With PBE+D3(BJ), we obtain for WMoS2Se2 in P-6m2, No. 187 (+0.5% (0001) biaxial strain) a volume of 18.7 Å³ per atom.
Experiment gives GaAs (F-43m) a volume of 22.59 Å³/atom (diffraction). Calculations on gallium arsenide with SevenNet-0 (machine-learned potential) yield a volume of 23.8 Å³ per atom.
Measurements on unstrained BaAgAs (P63/mmc) find a volume of 27.32 Å³/atom (diffraction). With SevenNet-l3i5+D3(BJ) (machine-learned potential), we obtain for BaAgAs in P63/mmc, No. 194 (uniaxial strain ε = +1.5% along [0001]) a volume of 27.6 Å³ per atom.
With MACE-MPA-0+D3(BJ) (machine-learned potential), we obtain for InScN2 in P3m1, No. 156 (uniaxial strain ε = -2% along [1-100]) a volume of 14.7 Å³ per atom.